DFT results

| formula | space group | theory | atomic volume [A^3/atom] | expt. |
|---|---|---|---|---|
| YRh2Ga5 | Immm | r2SCAN meta-GGA | 17.3 | - |
| LaSc2Pd4Zn | R-3m, rhombohedral | r2SCAN meta-GGA | 19.5 | - |
| C11H12O5N2 | P1, triclinic | r2SCAN+rVV10 | 9.1 | volume 9.59 Å³/atom (150 K, diffraction) |
| Sr3Rh2Sb4 | C2/m, monoclinic | r2SCAN+rVV10 | 26.8 | - |
| VFeCu | Cmcm, orthorhombic | r2SCAN meta-GGA | 12.3 | - |
| K6CrP4 | P63mc, hexagonal | r2SCAN+rVV10 | 29.9 | - |
| Rb2CoO3 | Cmce | r2SCAN+U | 19.0 | - |
| CoMnO3 | C2/m, monoclinic | r2SCAN+U | 10.0 | - |